crystal & space group & case & theory & remark & result & measured \\
\hline
indium oxyfluoride (InOF) & Fddd & - & DFT-PBEsol & - & lattice constant a 7.057 Å; b lattice parameter 8.408 Å; lattice parameter c 10.23 Å; D$_{calc}$ 6.557 g/cm³; average nearest-neighbor distance 2.143 Å; min. F–1NN distance 2.137 Å & a = 7.039, b = 8.356, c = 10.186 Å (diffraction, on the paper's own axes), density 6.6 g/cm³ \\
Be$_{2}$TiGeO$_{6}$ & R3 & - & DFT-PBE & - & D$_{calc}$ 3.924 g/cm³; average nearest-neighbor distance 1.661 Å; lattice constant a 4.844 Å; lattice parameter c 14.65 Å; ⟨d$_{NN}$⟩ (Be site, 6-fold coordination) 2.208 Å & - \\
In2PAs & P-4m2 & -3% biaxial strain in the (001) plane & GFN1-xTB (tight binding) & without LO-TO splitting & highest-frequency Γ mode without LO–TO splitting 340 cm⁻¹ & - \\
MgZnO2 & P3m1 & -3% uniaxial strain along [0001] & rigid-ion Morse (force field) & - & lowest zone-centre optic mode frequency (negative when imaginary) 149.2 cm⁻¹ & - \\
VGe2As & R3m & - & DFT (LDA) & - & near-Fermi-level density of states (DOS, window half-width ≈ 0.2 eV) 0.656 states/eV per atom; Fermi-surface average of v$_{F}$ 2.755 10⁵ m/s & - \\
AgHF2 & R-3m & - & DFT-PBEsol & - & lowest zone-centre optic mode frequency (negative when imaginary) 108.2 cm⁻¹; mean clamped-ion dielectric constant 2.477 & - \\
Sr2HfZrO6 & P4/mmm & on the lattice of Ba2HfZrO6 & revPBE & - & calculated band-gap energy 3.5 eV & - \\
Ti$_{3}$SnO$_{4}$ & Imm2 & - & DFT-PBEsol & - & near-Fermi-level density of states (DOS, window half-width ≈ 0.2 eV) 0.454 states/eV per atom & - \\